With r2SCAN meta-GGA, we obtain for LiPZn (F-43m) a cell volume per atom of 15.2 A^3/atom. As measured, it has a volume of 16.08 Å³/atom (diffraction).
Calculations on FeNi3O4 (Fmmm) with r²SCAN+U yield a cell volume per atom of 9.4 A^3/atom.
With r2SCAN meta-GGA, we obtain for B2BaO4 (P21/c) a cell volume per atom of 14.1 A^3/atom. Experimentally, B2BaO4 (R3c) has a volume of 13.92 Å³/atom (323 K, diffraction).
With r2SCAN meta-GGA, we obtain for PPdSr (P-6m2) a cell volume per atom of 22.1 A^3/atom.
With r2SCAN meta-GGA, we obtain for IrKO3 (Pm-3m) a cell volume per atom of 11.9 A^3/atom.
Calculations on Cl2NTa (Imm2) with r²SCAN+rVV10 yield a cell volume per atom of 20.7 A^3/atom.
With r2SCAN meta-GGA, we obtain for AlCaLa2N (P4/mmm) a cell volume per atom of 25.6 A^3/atom.
With r2SCAN meta-GGA, we obtain for gamma-brass Au5Cd8 a cell volume per atom of 19.2 A^3/atom.
Calculations on Na8S3 (P-3m1) with DFT (PBEsol) yield a cell volume per atom of 26.2 A^3/atom.
With r2SCAN meta-GGA, we obtain for gamma-MnS (P63mc) a cell volume per atom of 21.4 A^3/atom. In the lab, MnS (F-43m) shows a volume of 21.95 Å³/atom (diffraction).
Calculations on O3Sb2 (P321) with r²SCAN+rVV10 yield a cell volume per atom of 22.0 A^3/atom. When O3Sb2 (Fd-3m) is measured, the volume is 17.34 Å³/atom (diffraction).
With r2SCAN meta-GGA, we obtain for Al3N4Sc (Pmn21) a cell volume per atom of 11.3 A^3/atom.
Calculations on gamma-TeO2 (P212121) with HSE06 hybrid DFT yield a cell volume per atom of 16.5 A^3/atom. Experiment gives it a volume of 15.23 Å³/atom (diffraction).
With r2SCAN meta-GGA, we obtain for Al2Nb2Sn3Ti8 (P-6m2) a cell volume per atom of 17.7 A^3/atom.
Calculations on B2IrV2 (P4/mbm) with r2SCAN meta-GGA yield a cell volume per atom of 10.3 A^3/atom.
With r2SCAN meta-GGA, we obtain for BaGeRh (P4/nmm) a cell volume per atom of 29.5 A^3/atom.
With r²SCAN+rVV10, we obtain for AgCl6Rb2Sb (I4/m) a cell volume per atom of 28.7 A^3/atom.
With r2SCAN meta-GGA, we obtain for As2Ir2Rb (I4/mmm) a cell volume per atom of 22.8 A^3/atom.
Calculations on BLi2 (Cmcm) with r2SCAN meta-GGA yield a cell volume per atom of 13.6 A^3/atom.
With r2SCAN meta-GGA, we obtain for Cu3Hf2Ta2 (P6/mmm) a cell volume per atom of 16.1 A^3/atom.
Calculations on Cs2UO4 (I4/mmm) with r2SCAN meta-GGA yield a cell volume per atom of 20.7 A^3/atom.
Calculations on Ca2H7Rh (R-3m) with r2SCAN meta-GGA yield a cell volume per atom of 13.9 A^3/atom.
With r²SCAN+U, we obtain for O3W (Ima2) a cell volume per atom of 13.5 A^3/atom. Experimentally, O3W (P21/c) has a volume of 13.24 Å³/atom (diffraction).
Calculations on As2Rh (Pa-3) with DFT (PBEsol) yield a cell volume per atom of 17.2 A^3/atom.
Calculations on Co2NiTi (P4/mmm) with r2SCAN meta-GGA yield a cell volume per atom of 11.6 A^3/atom.
With r²SCAN+rVV10, we obtain for AlAsCl6 (P-3) a cell volume per atom of 25.0 A^3/atom.
Calculations on CaCs2O4Si (P21/m) with r2SCAN meta-GGA yield a cell volume per atom of 18.7 A^3/atom.
With r²SCAN+rVV10, we obtain for CsAsO2 (C2/c) a cell volume per atom of 21.2 A^3/atom.
Calculations on AlNbNi (F-43m) with r2SCAN meta-GGA yield a cell volume per atom of 15.8 A^3/atom.
With r2SCAN meta-GGA, we obtain for B2OTi2 (R-3m) a cell volume per atom of 9.0 A^3/atom.
Calculations on Nb2O5 (P2) with HSE06 hybrid DFT yield a cell volume per atom of 12.3 A^3/atom. As measured, Nb2O5 (C2/c) has a volume of 11.91 Å³/atom (diffraction).
With r2SCAN meta-GGA, we obtain for K2Nb2O12Si3 (P213) a cell volume per atom of 13.8 A^3/atom.